Computed values

GaB$_{5}$N$_{6}$ (P$\bar{6}$2m, no. 189), -2.4% equibiaxial strain in (11$\bar{2}$0) by r²SCAN+D3(BJ) -> mean electron mass 0.69 electron masses
RuFe$_{2}$Pd (P4/mmm, no. 123), -2.4% [100] uniaxial strain by MACE-MPA-0 (machine-learned potential) -> volume 13.7 Å³ per atom
K$_{2}$GaBO$_{4}$ (F$\bar{4}$3m, no. 216), pressurized to 2.5 GPa by DFT-r2SCAN -> lowest optical phonon at the zone centre (negative if imaginary) -222.2 cm⁻¹
zincblende HgS by WC -> volume 25.6 Å³ per atom [observed: volume 25.05 Å³/atom (diffraction)]
Ca$_{2}$BiTaO$_{6}$ (I4/m, no. 87) by HSE06@PBE -> calculated smallest direct gap 3.615 eV
rocksalt VN (Fm$\bar{3}$m, no. 225) by DFT-PBE -> elastic constant C44 129.8 GPa, Poisson's ratio (Hill average) 0.280, longitudinal speed of sound in a polycrystal 9.293 km/s, transverse speed of sound in a polycrystal 5.134 km/s, elastic Debye temperature 826.7 K [observed: Debye temperature 420 K (B1, calorimetric, computed per mole of metal atoms, not per mole of all atoms, low-temperature specific heat); VN (Fm-3m): Poisson's ratio 0.256 (film, VRH average of measured elastic constants); VN (cubic, Fm-3m): C44 132 GPa (epitaxial single-crystal film on MgO(001), 2.6 um thick, SAW velocity directional variation)]
HfFePdSi$_{2}$ (I$\bar{4}$m2, no. 119) by DFT-PBE -> density of states within about 0.2 eV of the Fermi level 0.525 states/eV per atom
Hf$_{3}$Ti$_{2}$NbN$_{6}$ (Amm2, no. 38), +3.38% shear, axes [001] and [010] by DFT (LDA) -> density of states within about 0.4 eV of the Fermi level 0.350 states/eV per atom
Ba$_{2}$InNbO$_{6}$ (P4/mmm, no. 123) by DFT-PBEsol -> lowest optical phonon at the zone centre (negative if imaginary) -210.0 cm⁻¹
wurtzite MgTe (P6$_{3}$mc, no. 186), (0001) in-plane biaxial strain of +1.5%, no out-of-plane cell relaxation by DFT-PBE -> mean distance to the nearest neighbour 2.843 Å, shortest distance from Te to its first shell of neighbours 2.843 Å, longest distance from Te to its first shell of neighbours 2.848 Å
Hf3SnO8 (Amm2) by DFT-r2SCAN -> energy of formation -3.34 eV per atom
Fe6GaSn (P4/mmm), at 10 GPa by DFT-PBEsol -> density of states within about 0.2 eV of the Fermi level 0.552 states/eV per atom, spin polarisation near the Fermi level -58.89 %, largest spin moment on one atom 2.277 μB
cubic perovskite CsPbBr$_{3}$ by DFT (LDA) -> lattice constant a 5.786 Å, density 4.970 g/cm³, mean distance to the nearest neighbour 3.133 Å, shortest distance from Cs to its first shell of neighbours 4.092 Å, longest distance from Cs to its first shell of neighbours 4.092 Å [observed: a = 5.874 Å (perovskite, high-temperature form); CsPbBr3 (orthorhombic, Pnma): density 4.86 g/cm³]
NiAs-type VP (P6$_{3}$/mmc, no. 194) by RPBE (remark: doubtful: a missing or small moment may come from starting with too little spin, or none) -> energy of formation -0.79 eV per atom [observed: formation enthalpy -255.2 kJ/mol (298 K)]
Zn3Pb2SiCl18, sheet by DFT-PBEsol -> energy of formation -0.94 eV per atom
ordered CdS$_{0.5}$Se$_{0.5}$ (P$\bar{6}$m2, no. 187), -1.2% equibiaxial strain in (0001) by DFT-r2SCAN -> lowest optical phonon at the zone centre (negative if imaginary) 61.42 cm⁻¹